LaYAl2O6 (P4/mmm)
functional: GW (G0W0 from HSE06)
calculated smallest direct gap: 5.718 eV

InScO3 (P2/m), in the unit cell of GaInO3
functional: GAM
remark: doubtful
hole mass (harmonic mean over directions): 1.998 m_e

rock-salt lanthanum nitride (Fm-3m)
functional: DFT-PBEsol
volume: 18.1 Å³ per atom
measured: volume 18.62 Å³/atom (diffraction)

V2Se3 (R-3)
functional: MS-PBEl
net magnetic moment: 0.76 μB per atom

ScBi4LaO9 (Cm), in the unit cell of LaY4ScO9
functional: DFT-PBEsol
mean distance to the nearest neighbour: 2.210 Å
mean distance from the Bi site to its first shell of neighbours: 2.403 Å

CsRbPtH4 (I-4m2), -1% uniaxial strain along [100]
functional: hybrid DFT (HSE06)
lattice constant c: 8.459 Å
density: 4.286 g/cm³
mean distance to the nearest neighbour: 2.059 Å
shortest distance from Cs to its first shell of neighbours: 3.086 Å
longest distance from Cs to its first shell of neighbours: 3.092 Å
mean transverse strain: 0.327 %

scheelite SrWO4 (I41/a), -3% uniaxial strain along [110]
functional: optB88-vdW
energy relative to the unstrained cell: 4.864 meV/atom
uniaxial stress, positive in tension: -3.530 GPa

CrCo5 (P4/mmm)
functional: DFT-PBEsol
density: 9.272 g/cm³
mean distance to the nearest neighbour: 2.438 Å
lattice constant a: 2.440 Å
lattice constant c: 10.43 Å
mean distance from the Co site to its 12 nearest neighbours: 2.444 Å

Ti3La4O12 (R-3)
functional: DFT (r2SCAN)
remark: doubtful
mean electron effective mass: 1.79 electron masses

ZnAu5 (P-62m), -1% strain applied along the [0001] axis
functional: DFT-PBEsol
density of states within about 0.2 eV of the Fermi level: 0.278 states/eV per atom
energy relative to the unstrained cell: 0.649 meV/atom
uniaxial stress, positive in tension: -0.801 GPa

NiRbCsH4 (I-4m2)
functional: DFT-PBEsol
elastic constant C33: 29.37 GPa
elastic constant C44: 5.98 GPa
Poisson's ratio (Hill average): 0.317
longitudinal speed of sound in a polycrystal: 2.597 km/s
transverse speed of sound in a polycrystal: 1.345 km/s
elastic Debye temperature: 163.1 K

MoNbSi2C4 (P3m1), ordered, space group P3m1, 40% unlike pairs
functional: DFT (r2SCAN)
volume: 12.0 Å³ per atom